DFT results

Crystal; Symmetry; System; Theory; Result; lab value
intermetallic FeAl; Pnma; -; GGA-PBEsol; "density of states within about 0.4 eV of the Fermi energy 0.771 states/eV per atom; spin polarization near EF -41.63 %; highest spin magnetic moment among all atomic sites 1.872 μB"; FeAl (Pm-3m): ordered moment 0 μB (for Fe)
vanadium molybdenum selenide V2MoSe6; P1; P1-ordered; HSE06+D3(BJ); density of states within about 0.4 eV of the Fermi energy 0.209 states/eV per atom; -
yttrium scandium gallium selenide Y3ScGa2Se6; Cm; (100) biaxial strain, ε = +1.6%; OFR2; density of states within about 0.4 eV of the Fermi energy 0.481 states/eV per atom; -
Ti3MoCo2Si2Ge; Ima2; -; HSE12; density of states within about 0.4 eV of the Fermi energy 0.300 states/eV per atom; -